Task: estimate the r2SCAN+rVV10 result for Mg₂Ga₂Te₂S₃ (P3̄m1, No. 164).
Answer: ΔH_f -1.0 eV/atom

Task: estimate the r2SCAN, quasi-harmonic to first order result for Fe₆Ga (R3̄m, No. 166).
Answer: r²SCAN orientation-averaged coefficient of linear thermal expansion at 300 K 12.3 ×10⁻⁶ K⁻¹, linear thermal expansivity α averaged from 300 K to 1000 K using the r2SCAN meta-GGA 13.3 ×10⁻⁶ K⁻¹, r2SCAN Grüneisen parameter γ at 300 K 1.88 and r2SCAN thermal pressure coefficient at 300 K 6.00 MPa/K

Task: estimate the HSE06+D3 result for zinc-blende CdS.
Answer: volume 25 A^3/atom
When it is measured, the volume is 24.81 Å³/atom (diffraction).

Q: What does r2SCANh give for HfOS (P2₁3, No. 198)?
A: The volume is 15 A^3/atom.

Task: estimate the Slack's formula on r2SCAN+U's elastic constants result for SrFe(PO₄)F₂ (P2₁/c, No. 14).
Answer: κ_L (Slack, 300 K) 2.1 W m⁻¹ K⁻¹

Q: What does r2SCAN give for Tb4C2N (R-3m)?
A: The ΔH_f is -0.9 eV/atom.

Task: estimate the an independent-particle absorption spectrum (r2SCAN, shifted to HSE06's gap) result for Cu₂GaBS₄ (I4̄, No. 82) (gap: HSE06, wavelength: 589, thickness: 500).
Answer: calculated offset of the absorption edge above E_g 0.13 eV, refractive index n (λ = 589 nm) 2.77 and birefringence at 589 nm 0.010

Q: What does r2SCAN give for the (01-15) surface of Fe4CoAl2 (R-3m)?
A: The surface energy is 2.2 J m⁻².

Task: estimate the r2SCAN result for tau4-FeAl₃Si₂ (Pbcn, No. 60).
Answer: Drude plasma frequency calculated with r2SCAN 2.73 eV, line resistivity at 8 nm linewidth and 300 K (square cross-section, r2SCAN) 53.8 uOhm cm, phonon-limited resistivity at 77 K from the Ziman formula (r2SCAN) 7.20 uOhm cm, τ_Drude (300 K, r2SCAN) 8.8 fs, phonon-limited TCR at 300 K 0.403 % per K and r2SCAN electrical resistivity anisotropy ratio (max/min) 2.89

Task: estimate the r2SCAN result for Nb₄SiC₂ (Cmcm, No. 63).
Answer: ΔH_f -0.7 eV/atom

Q: What does r2SCAN give for Sr₂PbO₄ (Pbam, No. 55)?
A: The frequency of the most intense infrared-active mode is 254 cm^-1, the band strength A of the most intense infrared absorption is 1464 km/mol per formula unit, the volume-normalised total infrared band strength is 38.43 km/mol per Å³, the fraction of the total IR intensity in the strongest line is 35 % and the maximum phonon frequency ω_max at the Gamma point (no NAC) is 533 cm^-1.

Q: What does r2SCAN+rVV10 give for the (100) surface of SnGeO4 (Cmmm)?
A: The surface energy is 1.6 J m⁻².

Task: estimate the r2SCAN result for MgPd₇Au₄ (P4/mmm, No. 123) (remark: with spin-orbit coupling).
Answer: formation energy with respect to competing phases 41 meV per atom

Task: estimate the Boltzmann equation in the hybrid HSE06 result for Cd2Sn2Sb3P (C2) (remark: k-mesh untested).
Answer: ratio of maximum to minimum directional lattice thermal conductivity at 300 K from the Boltzmann transport equation with HSE06 1.09, smallest principal value of the HSE06 BTE lattice thermal conductivity tensor at 300 K 4.65 W m⁻¹ K⁻¹ and average lattice thermal conductivity at 300 K (HSE06) 4.9 W m⁻¹ K⁻¹

Task: estimate the r2SCAN+U result for Na₄CoO₃ (Cc, No. 9).
Answer: rigidity modulus 22 GPa and modulus of elasticity 58 GPa

Q: What does r2SCAN give for CaLaNi (Cmcm, No. 63)?
A: The density ρ is 4.47 g/cm^3, the formation energy with respect to competing phases is 1 meV per atom, the atomization energy per atom is 3.73 eV/atom and the total DOS at the Fermi energy is 0.86 per eV per atom.

Q: What does r2SCAN, from the Fermi surface give for TiAg₃ (P4/nmm, No. 129)?
A: The ⟨ħω_p⟩ is 5.25 eV.

Task: estimate the G₀W₀@r2SCAN result for Au2GeP2 (C2/m).
Answer: G0W0 electron lifetime at 2 eV 14.3 fs, electron λ_inel (2 eV, G₀W₀) 8.1 nm, electron λ_inel (5 eV, G₀W₀) 1.7 nm, τ_h at 2 eV (G₀W₀) 7.1 fs and hole λ_inel (2 eV, G₀W₀) 2.7 nm

Task: estimate the r2SCAN+rVV10 result for Ag₂CdSiTe₃S (Cm, No. 8).
Answer: maximum M_2 (longitudinal acoustic mode) 20.28 10⁻¹⁵ s³/kg, highest value of the Brillouin figure n⁷p²/(ρv) 606.3 10⁻⁹ m² s/kg, dn_avg/dP 2.44 10⁻³ per GPa and largest stress-optical coefficient 77.9 per TPa

Task: estimate the r2SCAN, Reuss's bound at 300 K result for M-type GdTaO4 (C2/c).
Answer: bulk modulus in the Reuss approximation at T = 300 K from the r2SCAN meta-GGA 148.7 GPa

Task: estimate the an optimally tuned hybrid (PBE-based) result for InAl(BO₃)₂ (R3̄, No. 148).
Answer: tuned short-range Hartree–Fock exchange fraction 31.9 % and spread Ω of the Wannier function used in the optimal tuning 0.90 Å²

Task: estimate the r2SCAN result for Mg₄NiIn (P4/mmm, No. 123).
Answer: calculated bandgap energy 0.0 eV

Q: What does r2SCAN with the gap of HSE06, with independent particles give for CuPdO₂ (Pmna, No. 53)?
A: The film extinction coefficient at 193 nm is 0.99, the n (film, λ = 193 nm) is 1.73 and the absorber thickness for OD = 3 at λ = 193 nm is 107 nm.

Q: What does r2SCAN give for wurtz-stannite Ag₂CdSiS₄?
A: The r2SCAN Boltzmann-transport lattice thermal conductivity κ_l along the best-conducting direction at 300 K is 0.85 W m⁻¹ K⁻¹.

Task: estimate the r2SCAN result for ScRu2B3 (Cmcm).
Answer: ratio of the second-largest to the largest principal plasma energy 0.64, flat-surface absorptance averaged over the solar spectrum 48 %, light transmittance τ_v of a layer of thickness 10 nm under daylight illumination 15 %, −ε′/ε″ (633 nm) 0.00, reflectance (633 nm) 50 % and difference in reflectivity between polarization directions at a wavelength of 633 nm 12 points

Task: estimate the r2SCAN result for Sc₅Ir₂Ga₅ (Immm, No. 71).
Answer: ΔH_f -0.8 eV/atom

Task: estimate the Boltzmann equation in the hybrid HSE06 result for SrMg₂Ga₂N₄ (Cm, No. 8).
Answer: wave-like tunneling fraction of κ_L at 300 K from the Boltzmann transport equation with HSE06 1.98 %, ratio of maximum to minimum directional lattice thermal conductivity at 300 K from the Boltzmann transport equation with HSE06 2.00, smallest principal value of the HSE06 BTE lattice thermal conductivity tensor at 300 K 6.56 W m⁻¹ K⁻¹, average phonon broadening relative to mode frequency at 300 K from the BTE with the HSE06 hybrid functional 1.19 % and average lattice thermal conductivity at 300 K (HSE06) 9 W m⁻¹ K⁻¹

Q: What does r2SCAN give for CrAu₄ (I4/m, No. 87)?
A: The volume is 17 A^3/atom.

Q: What does r2SCAN give for double perovskite La₂CoIrO₆?
A: The max. atomic moment is 2.61 μ_B, the μ_0M is 0.37 T, the Fermi-level spin polarization magnitude is 100 % and the energy advantage of parallel spin alignment over the best alternative arrangement is 6 meV per magnetic atom.

Task: estimate the r2SCAN+U result for InRhF₆ (R3̄, No. 148).
Answer: density ρ 5.27 g/cm^3 and formation energy with respect to competing phases 19 meV per atom

Q: What does G₀W₀@r2SCAN (with r2SCAN's spin-orbit coupling added) give for AgInGeSe4 (I-4)?
A: The calculated minimum direct band gap (G0W0+SOC) is 1.99 eV and the calculated ΔE_g (direct minus fundamental, SOC-corrected G0W0) is 0.00 eV.

Task: estimate the HSE06, on the structure from r2SCAN+U, of the electrons alone, at long wavelengths result for MgNiSi₂O₆ (C2/c, No. 15).
Answer: linear birefringence 0.022 and index of refraction 1.735